Computed values

With WC+SOC, we obtain for TaCo (Pm-3m) (on the lattice of VCo) a magnetic moment of 0.00 μB per atom.

Calculations on HfV2S3Se3 (P3m1) with EV93 yield a magnetic moment of 0.23 μB per atom.

Calculations on CoAuCu (P3m1) with PBEsol yield a magnetic moment of 0.55 μB per atom.

Calculations on double perovskite Ba2ErTaO6 with r2SCAN yield a magnetic moment of 0.30 μB per atom.

Calculations on NaCrTiS4 (Cm) (at 5 GPa) with r2SCAN yield a magnetic moment of 0.43 μB per atom.

Calculations on CrWPt8Pd2 (Fmmm) with HSE06 yield a magnetic moment of 0.09 μB per atom.

With LAK, we obtain for potassium hexafluoroiridate(V) (KIrF6) (R-3m) a magnetic moment of 0.25 μB per atom.

Calculations on Ba3Fe2PbO9 (P-3m1) with PBEsol (remark: not the ground state) yield a magnetic moment of 0.49 μB per atom.

With r2SCAN, we obtain for BaCrF6 (R-3m) (-1% biaxial strain in the (0001) plane) a magnetic moment of 0.25 μB per atom.

Calculations on CaIr2O6 (P-31m) with rSCAN yield a magnetic moment of 0.44 μB per atom.

With r2SCAN, we obtain for L12 Fe3Ga (-2% (001) biaxial strain) a magnetic moment of 1.82 μB per atom.

With HISS, we obtain for BaIr2Co (R3m) a magnetic moment of 0.82 μB per atom.

With HSE06, we obtain for Mg3VO4 (P2/c) a magnetic moment of 0.00 μB per atom.

With HSE06, we obtain for TiMoS3Se (Cm) (lattice parameters set to TiZrS3Se values) a magnetic moment of 0.33 μB per atom.

Experimentally, Fe2CoGe (F-43m) has a saturation moment per atom of 1.35 μB (polycrystal, 5 K, SQUID magnetometry at 5 T). Calculations on Fe2CoGe (P4/mmm) with PBEsol yield a magnetic moment of 1.27 μB per atom.

With TASK, we obtain for EuSnSeTe (R-3m) a magnetic moment of 1.75 μB per atom.

Calculations on ScTiMn4 (F-43m) with mBEEF (remark: doubtful) yield a magnetic moment of 0.59 μB per atom.

Calculations on nickel oxide (NiO) (Cmcm) with AM05 yield a magnetic moment of 0.00 μB per atom.

Calculations on TiNb2Au9 (P-3m1) with rVV10 (remark: doubtful: a missing or small moment may come from starting with too little spin, or none) yield a magnetic moment of 0.00 μB per atom.

With HSE06, we obtain for CrCo2Ni2 (C2/m) (remark: doubtful: the cell isn't fully relaxed) a magnetic moment of 1.85 μB per atom.

With LDA, we obtain for VOBr (Pmmn) a magnetic moment of 0.67 μB per atom.

With r²SCAN-L, we obtain for FeCd2Ag (P4/mmm) (+3% (001) biaxial strain) a magnetic moment of 0.66 μB per atom.

Calculations on TiAlC2 (P3m1) (lattice parameters set to WAlC2 values) with optB88-vdW yield a magnetic moment of 0.00 μB per atom.

Calculations on Sr2IrRuFe2Si4 (C222) with LDA yield a magnetic moment of 0.10 μB per atom.